First-principles data

DFT-PBE run on Zr2PtNiSi4 in Pm, -1% equibiaxial strain in (001) finished: lattice parameter along the a axis = 5.253 angstrom, unit-cell parameter b = 3.936 angstrom, c-axis length = 5.856 angstrom, ρ_calc = 7.524 g/cm^3, average nearest-neighbor distance = 2.521 angstrom, shortest Ni–neighbor distance in the first coordination shell = 2.409 angstrom
DFT-PBE run on ScBiAl2O6 in R3 finished: lattice parameter along the a axis = 5.276 angstrom, c-axis length = 13.41 angstrom, ρ_calc = 6.224 g/cm^3, average nearest-neighbor distance = 1.975 angstrom
DFT-r2SCAN run on ordered Cd0.5Zn0.5Te in Pmn2_1, +1% equibiaxial strain in (001) finished: lattice parameter along the a axis = 4.500 angstrom, unit-cell parameter b = 7.875 angstrom, c-axis length = 7.271 angstrom, ρ_calc = 5.582 g/cm^3, average nearest-neighbor distance = 2.705 angstrom, shortest Zn–neighbor distance in the first coordination shell = 2.659 angstrom
DFT-PBEsol run on ordered NbAs0.5P0.5 in Imm2, uniaxially strained by +1.5% along [010] finished: lattice parameter along the a axis = 3.337 angstrom, unit-cell parameter b = 3.454 angstrom, c-axis length = 11.38 angstrom, ρ_calc = 7.383 g/cm^3, average nearest-neighbor distance = 2.543 angstrom, shortest Nb–neighbor distance in the first coordination shell = 2.512 angstrom
DFT-PBE run on ordered Mg0.5Zn0.5O in Cmmm finished: lattice parameter along the a axis = 7.868 angstrom, unit-cell parameter b = 7.890 angstrom, c-axis length = 3.299 angstrom, ρ_calc = 3.946 g/cm^3, average nearest-neighbor distance = 1.969 angstrom, shortest O–neighbor distance in the first coordination shell = 1.958 angstrom
rVV10 run on ordered W0.5Mo0.5O3 in Pm, -3% equibiaxial strain in (001) finished: lattice parameter along the a axis = 3.759 angstrom, unit-cell parameter b = 3.633 angstrom, c-axis length = 7.662 angstrom, ρ_calc = 6.114 g/cm^3, average nearest-neighbor distance = 1.786 angstrom, shortest O–neighbor distance in the first coordination shell = 1.685 angstrom
DFT-PBEsol run on ZrSe2, sheet finished: lattice parameter along the a axis = 3.738 angstrom, average nearest-neighbor distance = 2.674 angstrom, out-of-plane distance between the outermost atoms = 3.158 angstrom, shortest Zr–neighbor distance in the first coordination shell = 2.674 angstrom, longest Zr bond length in the first coordination shell = 2.674 angstrom
DFT-PBE run on barium zincate in P3_121, +1.5% equibiaxial strain in (0001) finished: lattice parameter along the a axis = 6.059 angstrom, c-axis length = 6.726 angstrom, ρ_calc = 5.468 g/cm^3, average nearest-neighbor distance = 2.153 angstrom, shortest Zn–neighbor distance in the first coordination shell = 1.964 angstrom, longest Zn bond length in the first coordination shell = 2.069 angstrom; vs experiment: unstrained BaZnO2 (P3121): a = 5.886, c = 6.734 Å (diffraction)